Simulation summary

HSE06+D3 predicts that orthorhombic germyl chloride (Cmc2₁) (at 1 GPa) has a volume per atom of 15.1 Å^3/atom.
PET-MAD-S 1.6 (machine-learned potential) predicts that Al5N3PAs (R3m) has a volume per atom of 14.1 Å^3/atom.
PBEsol gives rhombohedral BiAlBr₆ (R3̄) a volume per atom of 28.7 Å^3/atom. Experimentally, BiAlBr6 (P-1) has a volume of 33.22 Å³/atom (diffraction).
MACE-MPA-0 (machine-learned potential) predicts that In3NAs2 (P3m1) has a volume per atom of 24.6 Å^3/atom.
rMS-RPBEl predicts that hexagonal Ru₆Ge₂Si (P6̄2m) has a volume per atom of 13.5 Å^3/atom.
r2SCAN gives orthorhombic bismuth oxysulfide (Pnnm) (at 6 GPa) a volume per atom of 16.8 Å^3/atom.
r2SCAN predicts that monoclinic distrontium iridium tetroxide (P2/m) has a volume per atom of 16.8 Å^3/atom. Experimentally, Sr2IrO4 (I41/acd) has a volume of 13.89 Å³/atom (diffraction).
r2SCAN+D3(BJ) predicts that triclinic C₃H₇NO₂ (P1̄) (remark: doubtful: two programs disagree under rVV10) has a volume per atom of 8.9 Å^3/atom. In experiments on it, the volume is 9.91 Å³/atom (diffraction).
HSE06+D3 predicts that orthorhombic TiBr₂Cl (Amm2) (-1% biaxial strain in the (100) plane) has a volume per atom of 27.9 Å^3/atom.
r2SCAN0+SOC gives rhombohedral B₃Al₅As₃Sb₅ (R3m) a volume per atom of 22.5 Å^3/atom.
r2SCAN+SOC gives SnHg3S4 (P-43m) (+1% biaxial strain in the (001) plane) a volume per atom of 27.7 Å^3/atom.
SevenNet-0+D3(BJ) (machine-learned potential) predicts that Cs2PdF3Br (Amm2) (-2.25% biaxial strain in the (001) plane) has a volume per atom of 26.1 Å^3/atom.
PET-OMat-S (machine-learned potential) predicts that stannite-type Cu₂CdSiTe₄ (+2.4% biaxial strain in the (110) plane) has a volume per atom of 29.5 Å^3/atom.
MACE-MPA-0 (machine-learned potential) predicts that orthorhombic PbZrSe₃ (Amm2) has a volume per atom of 30.6 Å^3/atom.
WC predicts that AuSn4InSb4 (P2) (at 3 GPa) has a volume per atom of 25.8 Å^3/atom.
EAM (force field) predicts that PdCo4 (C2/m) has a volume per atom of 12.0 Å^3/atom.
r2SCAN predicts that tetragonal HfWO₄ (P4/nmm) (+2% biaxial strain in the (001) plane) has a volume per atom of 10.6 Å^3/atom.
rVV10 gives triclinic C₃₄H₃₀N₄S₂ (P1̄) (at 4 GPa) (remark: doubtful: the cell isn't fully relaxed) a volume per atom of 8.0 Å^3/atom. In the lab, C34H30N4S2 (P-1) at ambient pressure shows a volume of 10.35 Å³/atom (293 K, diffraction).
PBEsol predicts that trigonal Cs₂LiCrH₆ (P3̄m1) (spins alternating (0001) planes) has a volume per atom of 16.3 Å^3/atom.
r2SCAN predicts that scheelite-type calcium molybdate (I4₁/a) (+1.6% biaxial strain in the (100) plane) has a volume per atom of 13.3 Å^3/atom. Experiment gives unstrained CaMoO4 (I41/a) a volume of 12.99 Å³/atom (298 K, diffraction).
PET-OMat-S (machine-learned potential) gives orthorhombic HfScRu (Pmmm) a volume per atom of 18.9 Å^3/atom.
r2SCAN gives Zr3CrAl2C2 (P3m1) a volume per atom of 16.1 Å^3/atom.
PBEsol gives orthorhombic Mg₆Pd₂AlGa (Pmm2) a volume per atom of 18.9 Å^3/atom.
r2SCAN+D3(BJ) gives monoclinic C₄H₁₀N₂O₄ (P2₁/c) a volume per atom of 8.1 Å^3/atom. Experiment gives C4H10N2O4 (P21/c) a volume of 8.59 Å³/atom (298 K, diffraction).